Calculated properties

Al8HfSc3 (P3m1) by BEEF-vdW => mean atomic volume 17.8 Å³ per atom
Al2InP2As (I-4m2) by GFN1-xTB (tight binding) => mean atomic volume 22.9 Å³ per atom
Pb2SrS3 (P-3m1) by SCAN+rVV10 => mean atomic volume 26.7 Å³ per atom
AlMg2AgSe4 (I-42m) by PET-OMAD-S (machine-learned potential) => mean atomic volume 25.1 Å³ per atom
Ti2CuAg3 (P-6m2), +1.5% biaxial strain in the (11-20) plane by optB88-vdW => mean atomic volume 16.5 Å³ per atom
orthorhombic NiSi (Pnma), +4.5% biaxial strain in the (001) plane by HSE06 hybrid DFT => mean atomic volume 12.3 Å³ per atom [lab value: unstrained NiSi (Pnma): volume = 12.10 Å³/atom (diffraction)]
LuLaO3 (P3m1), at 6 GPa by PET-OMat-S (machine-learned potential) => mean atomic volume 14.0 Å³ per atom
ordered EuMgSi0.5Ge0.5 (Pmc2_1) by r2SCAN meta-GGA => mean atomic volume 24.0 Å³ per atom